Simulation summary

Calculations on InNaRb2F6 in #87 (+3.6% biaxial (110) strain at constant perpendicular cell length) with HISS+SOC yield a calculated band-gap energy of 8.62 eV. Calculations on Ti3C in Cmcm with PBEsol yield a calculated band-gap energy of 0.00 eV. With HISS, we obtain for RuW2Ta in #12 a calculated band-gap energy of 0.00 eV. With LDA, we obtain for KFrI2 in #166 (+1.5% (0001) biaxial strain) a calculated band-gap energy of 3.22 eV. In the lab, Cu2SiS3 (phase not stated) shows a band gap of 2.56 eV. With HSE06, we obtain for Cu2SiS3 in Cmc21 a calculated band-gap energy of 2.33 eV. Calculations on Co4NbSc in #216 (+1% (110) biaxial strain) with HSE06 yield a calculated band-gap energy of 0.00 eV. Calculations on SnPb2SiAs4 in #82 with HSE06 yield a calculated band-gap energy of 0.41 eV. With HSEsol, we obtain for AlMg2In3Y3La3 in #44 a calculated band-gap energy of 0.00 eV. Experimentally, CuInTe2 (chalcopyrite, I-42d) has a band gap of 1.01 eV. With HSE06, we obtain for CuAu-type copper indium telluride a calculated band-gap energy of 0.81 eV. Experimentally, unstrained RuSbTe (P21/c) has a band gap of 0.5 eV. Calculations on RuSbTe in #14 (lattice parameters set to RuAsTe values) with PBEsol yield a calculated band-gap energy of 0.95 eV. Calculations on MgSc2HfO6 in R-3 with HSE06 yield a calculated band-gap energy of 6.49 eV. With HSE06, we obtain for RbAuC2 in P4/mmm a calculated band-gap energy of 3.11 eV. Calculations on Bi2Ag2RbNa3 in #6 with r2SCAN yield a calculated band-gap energy of 0.60 eV. Calculations on InCuSiSe4 in #82 with LDA yield a calculated band-gap energy of 1.05 eV. Calculations on AlIn3As2Sb2 in #25 (+2% uniaxial strain parallel to [010]) with evGW@r2SCAN yield a calculated band-gap energy of 0.45 eV. Calculations on Ag2SiSe3 in #14 (-3.6% uniaxial strain parallel to [010]) with LAK yield a calculated band-gap energy of 1.51 eV. With HSE06, we obtain for CdZn3Se2Te2 in Cm (+3.6% biaxial strain in the (001) plane, other dimensions held) a calculated band-gap energy of 1.25 eV. With PBEsol, we obtain for La3CuSnSe7 in P63 (-2.4% biaxial strain in the (0001) plane) a calculated band-gap energy of 1.05 eV. Calculations on SnCaTe2 in #166 with HSE06 yield a calculated band-gap energy of 1.54 eV. As measured, TeO3 (VF3-type rhombohedral (phase I, beta-TeO3), R-3c) has a band gap of 3.25 eV (powder). With PBEsol, we obtain for TeO3 in P6322 a calculated band-gap energy of 0.21 eV. Calculations on Ca3SnS4 in P4/mmm with PBEsol yield a calculated band-gap energy of 0.26 eV. With HISS, we obtain for Pb5SnTe6 in C2/m (+2.25% biaxial strain in the (100) plane, other dimensions held) a calculated band-gap energy of 1.03 eV. With TPSS, we obtain for CuMgP in #129 a calculated band-gap energy of 0.28 eV. Calculations on SnSi11 in #115 (lattice parameters set to GeSi11 values) with PBEsol (remark: doubtful: the gap is so narrow that the bands may be crossed or inverted) yield a calculated band-gap energy of 0.08 eV.